First-principles data

[HSE] Cu3NbSe2S2 in Cmm2, +0.5% biaxial strain in the (001) plane: computed smallest direct gap = 2.875 eV
[PET-MAD-S 1.6 (machine-learned potential)] ordered Hf0.5Ti0.5Se2 in Pc, #7 (remark: without LO-TO splitting): highest optical phonon frequency at Γ = 260 cm^-1
[MACE-MPA-0 (machine-learned potential)] Nb2ZrHf2N5 in R-3m, #166, biaxially strained by -2% in the (0001) plane: E_strain = 9.794 meV per atom, mean biaxial stress (tension positive) = -6.940 GPa
[SevenNet-0 (machine-learned potential)] TaHfC2 in P2/m, #10, ε_[100] = +2.4%, uniaxial: V/N = 12 Å³ per atom
[LAK] MgCNi3 in Pm-3m, #221, ε_[001] = +0.8%, uniaxial: density of states within about 0.2 eV of the Fermi energy = 0.876 states/eV per atom
[PBEsol+D3] ordered In0.5Ga0.5Se in R3m, #160: V/N = 26 Å³ per atom
[RPBE] Ni2RuSi6 in I4/mmm, #139: computed band gap = 0.0 eV
[r²SCAN] In6PAs5 in Cm, #8, biaxially strained by -1.5% in the (100) plane: length of lattice vector a = 18.96 angstrom, unit-cell parameter b = 4.234 angstrom, unit-cell parameter c = 8.470 angstrom, calculated density = 5.483 g/cm3, average nearest-neighbor distance ⟨dNN⟩ = 2.605 angstrom, minimum first-shell distance around As = 2.620 angstrom
[MACE-MPA-0 (machine-learned potential)] ZrFeBC in P4mm (remark: without LO-TO splitting): highest optical phonon frequency at Γ = 870 cm^-1
[GGA-PBE] rock-salt SrS in Fm-3m, #225, at 3 GPa: V/N = 26 Å³ per atom [observed: SrS (Fm-3m) at ambient pressure: volume = 27.14 Å³/atom (diffraction)]
[rev-vdW-DF2] Cs2PdAgF6 in Fm-3m (remark: doubtful: it includes the strain energy of another functional's geometry): E_f = -2.0 eV atom⁻¹
[r²SCAN] Sb2SeTe2, two-dimensional crystal: wavenumber of the lowest-lying optical phonon at the Brillouin zone centre (negative if imaginary) = 44.73 cm^-1
[DFT-LDA] Al3ScO6 in P-3m1, #164, at 4 GPa: CBM effective mass = 1.84 m_e
[r²SCAN] WNb5C3B3 in P3m1, #156, at 7.5 GPa: length of lattice vector a = 3.231 angstrom, unit-cell parameter c = 14.96 angstrom, calculated density = 8.801 g/cm3, average nearest-neighbor distance ⟨dNN⟩ = 2.209 angstrom, average W-site bond length (6 nearest neighbors) = 2.151 angstrom
[GGA-PBEsol] Cd3SSe2 in P-3m1, at 3 GPa (remark: doubtful): density of states within about 0.2 eV of the Fermi energy = 0.155 states/eV per atom
[GGA-PBEsol] AcN in P6_3mc, #186: isotropic shear modulus μ (Hill approximation) = 16.71 GPa, Hill-averaged Young's modulus = 46.95 GPa, stiffness matrix element C11 = 110.9 GPa, stiffness matrix element C12 = 87.61 GPa, stiffness matrix element C13 = 71.20 GPa, stiffness matrix element C33 = 82.30 GPa
[GFN1-xTB (tight binding)] Ge7C in P-43m, #215 (remark: without LO-TO splitting): highest optical phonon frequency at Γ = 311 cm^-1
[GGA-PBE] Sn2AlLiO6 in Pmm2, #25: E_f = -1.7 eV atom⁻¹
[HSE06@PBE] 6H-ZnS in P6_3mc, #186, biaxially strained by -4.5% in the (0001) plane, cell otherwise fixed: computed smallest direct gap = 3.485 eV [observed: unstrained ZnS (6H, P63mc): band gap = 3.84 eV]
[SevenNet-l3i5 (machine-learned potential)] NiPd in Imma, #74: isotropic shear modulus μ (Hill approximation) = 63.55 GPa, Hill-averaged Young's modulus = 169.3 GPa, max. Γ phonon freq. (computed cell) = 250.1 cm^-1, ΔE vs. R-3m order = -17.15 meV per atom, ν_VRH = 0.332, longitudinal wave velocity of the polycrystalline aggregate = 4.968 km/s
[SevenNet-l3i5 (machine-learned potential)] GaSrLiP2 in I-4m2, #119, uniaxially strained by +2% along [110], zero transverse strain: wavenumber of the lowest-lying optical phonon at the Brillouin zone centre (negative if imaginary) = 28.36 cm^-1
[PET-OMat-S (machine-learned potential)] Fe3Si in Fm-3m, #225: incompressibility = 191 GPa
[SevenNet-l3i5 (machine-learned potential)] Ga2AlAs3 in Imm2, -1% biaxial strain in the (001) plane: E_strain = 1.259 meV per atom, mean biaxial stress (tension positive) = -0.850 GPa
[GGA-PBEsol] Ti2GeO6 in C2, #5: E_f = -2.6 eV atom⁻¹
[GGA-PBEsol] GeSi2O6 in C2, #5, biaxially strained by -0.8% in the (001) plane: computed smallest direct gap = 4.855 eV
[SevenNet-l3i5 (machine-learned potential)] Pd2Ni2GeSi in P-6, +3.6% shear strain between [0001] and [1-100]: E_strain = 2.936 meV per atom, shear stress component = 1.972 GPa
[PET-OMAD-S+D3(BJ) (machine-learned potential)] ordered In0.5Ga0.5S in R3m, #160: wavenumber of the lowest-lying optical phonon at the Brillouin zone centre (negative if imaginary) = 58.17 cm^-1
[MACE-MPA-0 (machine-learned potential)] ordered Al0.5Ga0.5N in P3m1, #156: V/N = 11 Å³ per atom
[r²SCAN] NiIrY2 in Fm-3m, #225: density of states within about 0.2 eV of the Fermi energy = 0.529 states/eV per atom, Fermi-surface average of vF = 6.192 10⁵ m/s
[GGA-PBEsol] alpha-GeTe, biaxially strained by -0.5% in the (11-20) plane: V/N = 26 Å³ per atom [observed: unstrained GeTe (Fm-3m): volume = 26.81 Å³/atom (diffraction)]
[DFT-LDA] zinc-blende InAs, ε_[111] = +1.5%, uniaxial: computed band gap = 0.0 eV [observed: unstrained InAs (F-43m): band gap = 0.35 eV (bulk)]
[PW91] ordered In0.5Sc0.5N in P3m1, #156: directionally averaged hole effective mass (harmonic mean) = 0.759 m_e